Computed values

| Formula | Symmetry | Theory | Result | experiment |
|---|---|---|---|---|
| Ag5Ge2Te7 | C2 | r2SCAN+rVV10 | 4d orbital population per Ag atom (occupied states) 9.8; barycentre of the filled part of the Ag 4d band referenced to the Fermi energy -4.08 eV; 4s orbital population per Ge atom (occupied states) 1.4; barycentre of the filled part of the Ge 4s band referenced to the Fermi energy -9.46 eV; 4p orbital population per Ge atom (occupied states) 2.4; 5s orbital population per Te atom (occupied states) 1.8 | - |
| Ti2NbC | R-3m | r2SCAN meta-GGA | ΔHf -0.47 eV/atom | - |
| NiSc4Zn | F-43m | r2SCAN meta-GGA | volume per atom 19.7 Å³/atom | - |
| CaNi4Si2Sr | P-6m2 | r2SCAN meta-GGA | resistivity–mean free path product along the worst axis 73.2 ×10⁻¹⁶ Ω m² | - |
| MgPd2Sc4Zn | R-3m | r2SCAN meta-GGA | real dielectric function ε1(633 nm) -1.4; absorptive part ε2 of the complex permittivity for 633 nm light 7.0 | - |
| Ga3Pt2Zn | Pmc21 | r2SCAN meta-GGA | elastic constant C44 42.1 GPa; elastic constant C55 72.4 GPa; elastic constant C66 82.1 GPa | - |
| CaCu3La2 | P4/mmm | r2SCAN meta-GGA | electric field gradient Vzz at La -3.29 ×10²¹ V/m²; (Vxx − Vyy)/Vzz at the La site 0.00; La quadrupolar coupling magnitude 16.4 MHz; highest NQR transition frequency for La 3.51 MHz | - |
| AsSn2Te3Y6 | C2/m | r2SCAN+rVV10 | 4d orbital population per Y atom (occupied states) 2.0; 5s orbital population per Sn atom (occupied states) 1.3; barycentre of the filled part of the Sn 5s band referenced to the Fermi energy -7.40 eV; 5p orbital population per Sn atom (occupied states) 3.3; barycentre of the filled part of the Sn 5p band referenced to the Fermi energy -1.72 eV; 4s orbital population per As atom (occupied states) 1.5 | - |
| Ruddlesden–Popper KLaO4Ti | - | HSE06 hybrid DFT | calculated minimum direct energy gap 4.25 eV; calculated fundamental gap including spin–orbit effects 4.12 eV | band gap = 4.09 eV (powder) |
| ClO4SeY | C2/m | r2SCAN meta-GGA | b-axis electron effective mass 0.67 m_e; me* (7° from [001]) 3.8 m_e; conduction-band effective mass 7° off the bc-plane normal 5.0 m_e | - |
| Ac2KO6Ta | C2/m | r2SCAN meta-GGA | Ta quadrupolar coupling magnitude 1764 MHz; highest NQR transition frequency for Ta 378 MHz | - |
| B2GeNiO6 | R-3 | r2SCAN+U shifted to the HSE06 gap | long-wavelength limit of the optical refractive index n∞ 1.82; ε∞ 3.32; real refractive index (589 nm) 1.84; double refraction at long wavelengths 0.079; refractive-index anisotropy at 589 nm 0.083; Abbe no. 61 | - |
| CaCu3Ni4O12 | Im-3 | r2SCAN+U | site-projected magnetic moment of Ni 1.04 Bohr magnetons; site-projected magnetic moment of O -0.11 Bohr magnetons | - |
| Pd2SiTi | Cmcm | r2SCAN meta-GGA | volume per atom 14.8 Å³/atom | - |
| C7H6N2 | P21 | r2SCAN + SOC | SOC-induced valence-band spin splitting 0.00 meV; conduction-band spin splitting 0.00 meV | - |
| K3Pb2PaS6 | C2/m | r2SCAN+rVV10 | volume per atom 27.4 Å³/atom | - |